GGA-PBE gives Mn2Co4GaSn [R-3m] a DOS within ~0.2 eV of EF of 0.435 states/eV per atom, a near-EF spin polarization of 75.74 % and a maximum atom-resolved spin moment of 2.889 Bohr magnetons. DFT-LDA gives hexagonal LuRu3B2 [P6/mmm] a calculated VBM–CBM gap of 0.00 eV. In the lab, it shows a band gap of 0 eV (a metal, no gap). PBEsol+D3 predicts that trigonal Mg3H4O5 [P-3m1] has a volume of 7.9 Å³ per atom. GGA-PBEsol predicts that hexagonal yttrium(III) oxide (Y2O3) [P6/mmm] has a unit-cell edge length a of 5.889 Å, a c-axis lattice parameter of 3.024 Å, a volumetric mass density of 4.129 g/cm^3 and a mean distance to the closest neighbouring atom of 2.275 Å. As measured, Y2O3 (cubic, Mn2O3 type, Ia-3) has a density of 5.01 g/cm³ (X-ray cell dimensions). GGA-PBEsol gives monoclinic YSc6InN8 [C2/m] (+3% biaxial strain in the (001) plane, other dimensions held) a calculated minimum direct band gap of 0.354 eV. optB86b-vdW predicts that orthorhombic LuGe2 [Cmmm] (-2% biaxial strain in the (100) plane) has a calculated VBM–CBM gap of 0.00 eV. In experiments on unstrained LuGe2 (ZrSi2 type, Cmcm), the band gap is 0 eV (a metal, no gap). GGA-PBEsol gives monoclinic ordered Ti0.5Hf0.5CoSi [P21/m] (remark: doubtful: it includes the strain energy of another functional's geometry) a heat of formation of -0.89 eV atom⁻¹. GGA-PBE predicts that trigonal Zr2TiO6 [P-3m1] (at 12 GPa) has a volume of 10.1 Å³ per atom. GGA-PBEsol predicts that orthorhombic Na2Zn3GeAs4 [C222] has a volumetric mass density of 4.775 g/cm^3, a mean distance to the closest neighbouring atom of 2.670 Å, a unit-cell edge length a of 5.626 Å, a unit-cell edge length b of 13.48 Å, a c-axis lattice parameter of 5.636 Å and an average Na-site bond length (20 nearest neighbors) of 3.695 Å. GGA-PBE predicts that a nanosheet of GeZrBi2Br2 has a vacuum work function of 4.30 eV. PBE+D3(BJ) gives monoclinic ordered Zr0.5Ti0.5I4 [C2] (-1.5% biaxial strain in the (100) plane, other dimensions held) a strain-induced change in total energy of 2.260 meV atom⁻¹ and an avg. in-plane stress (+ = tension) of -0.636 GPa. GGA-PBE predicts that orthorhombic scandium niobate (ScNbO4) [Cmmm] (-1.2% biaxial strain in the (010) plane) has an orientationally averaged effective hole mass (harmonic average) of 2.200 mₑ, a strain-induced change in total energy of 6.389 meV atom⁻¹ and an avg. in-plane stress (+ = tension) of -7.030 GPa.